Computed values

* GaP(0 0 1) surface (P42/mnm), 7.7 Å thick layer: SCAN+rVV10 calculated band gap 1.7 eV [experiment: bulk GaP (zinc-blende, F-43m): band gap 2.3 eV (indirect)]
* Mg2SeTe (P4/mmm), (110) surface, 8.6 Å film: HSE06 hybrid DFT calculated band gap 1.9 eV
* SrPtAs(1 0 0) surface (I41md), 12.8 Å thick layer: DFT (PBEsol) calculated band gap 0.0 eV [experiment: bulk SrPtAs (P63/mmc): band gap 0 eV (a metal, no gap)]
* Cu2In2Se3S (C2): PBE0-1/3 calculated band gap 2.3 eV [experiment: CuInS0.5Se1.5 (alloy, I-42d): band gap 1.0 eV (film, spray pyrolysis)]
* Sc2Cu2Sn (Cmmm), (110) surface, 15.8 Å film: DFT-LDA calculated band gap 0.0 eV
* Ta3VW2(1 1 0) surface (P4/mmm), 6.8 Å thick layer: r2SCAN meta-GGA calculated band gap 0.0 eV
* Ti4Rh4As3P (P-43m): vdW-DF3-opt2 calculated band gap 0.8 eV
* CaSb2F12 (C2), freestanding sheet, 2-layer: HSE06+D3(BJ) calculated band gap 7.3 eV